First-principles data

ordered GeS0.375Se0.625 [No. 12]
functional: r2SCAN
shortest center-to-vertex distance in the Ge coordination polyhedron: 2.717 Å
first-shell Ge bond distance (max.): 2.808 Å

La1 Mn2 O6 Sc1 [No. 164]
functional: LAK
maximum spin magnetic moment on a single atom: 3.754 Bohr magnetons

Al2PSb [R3m], at 8 GPa
functional: PBEsol
atomic volume: 22.3 Å³ per atom

As2 Ga7 P4 Sb1 [No. 160]
functional: PET-OMAD-S+D3(BJ) (machine-learned potential)
lowest zone-centre optic mode frequency (negative when imaginary): 31.91 1/cm

Au2 Cl6 Cs1 Li1 [No. 119]
functional: MS2
calculated min. direct gap: 0.599 eV

Br3 Cl3 Cs2 Tl2 [No. 42], -0.8% uniaxial strain along [010]
functional: PBEsol
total energy per atom referenced to zero strain: 0.291 meV per atom
axial stress under uniaxial loading (tensile positive): -0.287 GPa

BaSr2Ti3O9 [P4/mmm], +1.6% biaxial strain in the (001) plane
functional: PET-OMat-S (machine-learned potential)
atomic volume: 12.8 Å³ per atom

Hf1 N3 Ti2 [No. 139]
functional: PBE
lattice constant a: 3.091 Å
lattice parameter c: 13.12 Å
crystallographic density Dx: 8.377 g cm⁻³
average nearest-neighbor distance: 2.106 Å
shortest center-to-vertex distance in the Hf coordination polyhedron: 2.186 Å
first-shell Hf bond distance (max.): 2.202 Å

Ba3 O2 Te1 [No. 139]
functional: PBEsol
crystallographic density Dx: 5.198 g cm⁻³
average nearest-neighbor distance: 2.703 Å
lattice constant a: 4.492 Å
lattice parameter c: 18.10 Å
mean Te-site bond distance (CN = 6): 3.233 Å

Cs2 Ni1 O2 [No. 139], -0.8% biaxial strain in the (001) plane
functional: PBEsol
maximum spin magnetic moment on a single atom: 1.180 Bohr magnetons
total energy per atom referenced to zero strain: 0.546 meV per atom
half-trace of the in-plane stress tensor (compression negative): -0.342 GPa

ordered Si0.5Sn0.5 [No. 51], -1% uniaxial strain along [010]
functional: LDA
atomic volume: 26.0 Å³ per atom

rutile NbO2 [P42/mnm]
functional: PBE
atomic volume: 12.0 Å³ per atom
observed: NbO2 (I41/a): volume = 11.72 Å³/atom (diffraction)

AlSb [Cm], started as Cm
functional: PBEsol
minimum Al–neighbor distance d_min: 2.796 Å

ordered GaTe0.5Se0.5 [No. 69], +0.5% biaxial strain in the (001) plane
functional: PET-OMAD-S (machine-learned potential)
atomic volume: 24.6 Å³ per atom

Al1 In2 Sb3 [No. 156]
functional: PET-MAD-S 1.6 (machine-learned potential)
atomic volume: 33.1 Å³ per atom

Cl6 Cs2 Li1 Sb1 [No. 123], P4/mmm order with 67% unlike pairs
functional: HSE06@PBE
calculated energy band gap: 1.75 eV

SnO2 [C2/c]
functional: PBE
atomic volume: 17.3 Å³ per atom
observed: SnO2 (P42/mnm): volume = 11.92 Å³/atom (diffraction)

Ge1 Ru4 V1 [No. 174]
functional: PET-OMat-S (machine-learned potential)
elastic constant C44: 95.34 GPa

Nb1 O5 Ta1 [No. 31], +1% uniaxial strain along [001]
functional: PBE
atomic volume: 14.3 Å³ per atom

Hf1 O8 Si2 Sn1 [No. 119]
functional: r2SCAN
conduction-band effective mass: 0.43 m_0

Ge1 Si5 W3 [No. 8]
functional: PET-MAD-S 1.6 (machine-learned potential)
shear modulus (VRH average): 167.6 GPa
modulus of elasticity (Hill average): 391.7 GPa
isotropic Poisson ratio (VRH): 0.168
longitudinal acoustic velocity (polycrystalline average): 6.370 km s⁻¹
polycrystalline transverse sound velocity: 4.022 km s⁻¹
Debye temperature from elastic constants: 551.8 K

AcN [P63mc], +0.75% biaxial strain in the (0001) plane
functional: PET-OMat-S (machine-learned potential)
total energy per atom referenced to zero strain: 0.644 meV per atom
half-trace of the in-plane stress tensor (compression negative): 0.550 GPa

RuSi2 [Fm-3m]
functional: CHGNet 0.3.0 (machine-learned potential)
remark: doubtful: the cell is unstable against strain in DFT
elastic constant C11: 157.7 GPa
elastic constant C12: 173.2 GPa
elastic constant C44: 7.24 GPa

ZrPtSn [F-43m]
functional: r2SCAN
calculated min. direct gap: 1.887 eV